Calculated properties

| Crystal | Symmetry | Case | experimental value | Theory | Result |
|---|---|---|---|---|---|
| SrPtSi2As | I4mm | - | - | r²SCAN | E_f -0.72 eV per atom |
| monoclinic Na5IO6 | C2/m, No. 12 | species: O2, start: crystal | - | GGA-PBE | O2 release energy 2.82 eV per molecule; mass loss as O2 in the first decomposition step 18.9 % |
| rhombohedral lanthanum orthochromite | R-3c, No. 167 | - | LaCrO3 (Pnma): ordered moment 2.8 μB (for Cr, give or take 0.2) | r²SCAN+U | maximum local magnetic moment 2.36 Bohr magnetons; magnetisation μ_0M 0.00 T |
| LiBH4 | Ama2 | - | - | r²SCAN+D4 | V/N 8.2 Å³/atom |
| trigonal KNaCaSn | P-3m1, No. 164 | - | - | r²SCAN | mass density 2.52 g cm⁻³; energy above the lowest-energy combination of other phases 50 meV/atom; cohesive energy of the solid 2.17 eV per atom |
| Ca2BeWN4 | C2 | - | - | HSE | calculated min. direct gap 4.07 eV |
| rhombohedral iron trihydroxide | R3c, No. 161 | - | Fe(OH)3 (phase not stated): formation enthalpy -823 kJ/mol (298 K, crystalline) | r²SCAN+U | E_f -1.29 eV per atom |
| orthorhombic lutetium hafnate | Ama2, No. 40 | - | Lu2Hf2O7 (disordered fluorite, Fm-3m): density 9.4 g/cm³ (approximate value) | r²SCAN | mass density 9.87 g cm⁻³; energy above the lowest-energy combination of other phases 55 meV/atom; cohesive energy of the solid 7.54 eV per atom |
| monoclinic LiTi2V2O6 | C2, No. 5 | element: Li | - | r²SCAN | V_avg for Li intercalation 1.13 V |
| CaV2O4S | P-1 | - | - | r²SCAN | mass density 3.63 g cm⁻³; cohesive energy of the solid 5.76 eV per atom |
| NaGaH3 | C2/m | - | - | HSE | net magnetization 0.00 μB/atom |
| cubic Rh2BeAl | Fm-3m, No. 225 | - | - | r²SCAN | mass density 8.39 g cm⁻³; energy above the lowest-energy combination of other phases 12 meV/atom; cohesive energy of the solid 5.48 eV per atom; electronic density of states at the Fermi level N(E_F) 0.22 per eV per atom |
| hexagonal LuMn6GaGe5 | P-6m2, No. 187 | - | - | r²SCAN | V/N 14.5 Å³/atom |
| trigonal MgZr2H6 | P-3m1, No. 164 | - | - | r²SCAN | V/N 9.0 Å³/atom |
| LiBaSb | Amm2 | - | LiBaSb (P63/mmc): volume 31.22 Å³/atom (293 K, diffraction) | HSEsol | V/N 30.5 Å³/atom |
| NaCl-type potassium hydride | - | - | - | r²SCAN+rVV10 | net magnetization 0.00 μB/atom |
| rhombohedral Co2Ni | R-3m, No. 166 | - | - | r²SCAN | net magnetization 1.43 μB/atom |
| tetragonal Rb2ThUO6 | P4/mmm, No. 123 | - | - | r²SCAN | mass density 6.99 g cm⁻³; energy above the lowest-energy combination of other phases 119 meV/atom; cohesive energy of the solid 6.12 eV per atom |
| monoclinic TiVCl4 | P2/m, No. 10 | - | - | r²SCAN+U+rVV10 | calculated electronic band gap 2.13 eV |
| monoclinic CsKVF7 | P21/m, No. 11 | - | - | r²SCAN+U | calculated electronic band gap 0.76 eV |
| monoclinic HgTi4TaF4 | Cm, No. 8 | - | - | r²SCAN+rVV10 | mass density 7.23 g cm⁻³; cohesive energy of the solid 5.18 eV per atom; electronic density of states at the Fermi level N(E_F) 0.345 per eV per atom |
| orthorhombic ReSiO4 | Cmcm, No. 63 | - | - | r²SCAN | net magnetization 0.00 μB/atom |
| tetragonal Sr2AuH6 | I4/mmm, No. 139 | - | - | GGA-PBEsol | calculated electronic band gap 0.00 eV |
| trigonal LiBiTe2 | P-3m1, No. 164 | - | - | HSE | calculated electronic band gap 1.40 eV |